DFT results

Q: What does GGA-PBEsol give for Ge₃Si₃N₈ (#143) ((112̄0)-plane biaxial strain: +3%, cell clamped out of plane)?
A: The ⟨dNN⟩ is 1.797 Å, the shortest bond length from Si to its first coordination sphere is 1.762 Å and the d_max from Si to its first coordination shell is 1.802 Å.

Q: What does GGA-PBEsol give for SnSi₄C₅ (#119)?
A: The volume is 11.4 Å3/atom.

Q: What does HSE06@PBE give for a 2D sheet of GeBi₂Te₄ (+0.5% in-plane uniaxial strain perpendicular to the shortest lattice vector)?
A: The calculated Eg is 0.70 eV.

Q: What does PBE+D3(BJ) give for VWS4 (P-6m2)?
A: The volume is 16.9 Å3/atom.

Experimentally, GeS (Pnma) has a volume of 20.54 Å³/atom (diffraction).
Task: estimate the LDA result for rock salt germanium monosulfide.
Answer: volume 18.5 Å3/atom

Task: estimate the PET-MAD-S 1.6+D3(BJ) (machine-learned potential) result for Sb₂SSeTe (#160) (remark: without LO-TO splitting).
Answer: ω_max(Γ) 210 cm-1

Q: What does SCAN give for InH2F (P4/mmm)?
A: The ΔHf is -0.71 eV/atom.

Task: estimate the GGA-PBEsol result for Si4Ge3C (P-43m) (+3% biaxial strain in the (111) plane).
Answer: lattice constant a 5.317 Å, ρ_calc 3.785 g cm⁻³, ⟨dNN⟩ 2.162 Å, shortest bond length from Ge to its first coordination sphere 2.370 Å, d_max from Ge to its first coordination shell 2.417 Å and lattice strain perpendicular to the (111) planes -1.303 %

Task: estimate the PET-MAD-S 1.6 (machine-learned potential) result for CaMg2Pb (P4/mmm).
Answer: volume 27.8 Å3/atom

Task: estimate the GGA-PBE result for NbN (I41md).
Answer: lowest q = 0 optical phonon frequency ν_opt (minus sign if imaginary) 215.2 cm-1

Q: What does MACE-MPA-0 (machine-learned potential) give for Pb₂Mn₂PAs (#25) (remark: doubtful: it relaxed to a cell whose proportions differ from the given one's by over 8%)?
A: The volume is 20.4 Å3/atom.

Task: estimate the HSE06 result for Mo2WSe9 (P-3m1).
Answer: calculated Eg 0.00 eV